[r2SCAN] triclinic Pd8Ni3Pt in P1, no. 1, +1.6% uniaxial strain along [100]: volume = 14.3 Å³/atom
[r2SCAN] orthorhombic MnFe5Pd2 in Pmmm, no. 47, -1% biaxial strain in the (001) plane: volume = 13.2 Å³/atom
[r2SCAN] L12 Pd3Sn in Pm-3m: volume = 16.0 Å³/atom; vs measured: volume 15.61 Å³/atom (diffraction)
[LDA] monoclinic Y2ScAlN4 in C2/m, no. 12, -1% uniaxial strain along [010]: volume = 11.7 Å³/atom
[PET-OMat-S (machine-learned potential)] tetragonal HfIr5Al4 in P4/mmm, no. 123, +2.25% uniaxial strain along [001]: volume = 14.6 Å³/atom
[PBEsol] tetragonal Sm4SbSe3 in I4/mmm, no. 139, -1% biaxial strain in the (001) plane: volume = 27.3 Å³/atom
[r2SCAN] NaCl-type InTe, +2% uniaxial strain along [110]: volume = 30.4 Å³/atom; vs measured: unstrained InTe (Fm-3m): volume 29.22 Å³/atom (diffraction)
[PET-OMat-S (machine-learned potential)] orthorhombic MnFe3PtPd in Pmm2, no. 25: volume = 12.7 Å³/atom
[r²SCAN+D3(BJ)] monoclinic HfSnS3Se in Cm, no. 8, -2.4% uniaxial strain along [010]: volume = 23.4 Å³/atom
[PBEsol] Sr2Pt3LiAs4 in P-4m2: volume = 19.6 Å³/atom
[PET-MAD-S 1.6 (machine-learned potential)] Sc4IrCu3 in I4/mmm, I4/mmm order with 42% unlike pairs: volume = 16.9 Å³/atom
[r2SCAN] rhombohedral Pt3AuSi6 in R-3m, no. 166: volume = 16.4 Å³/atom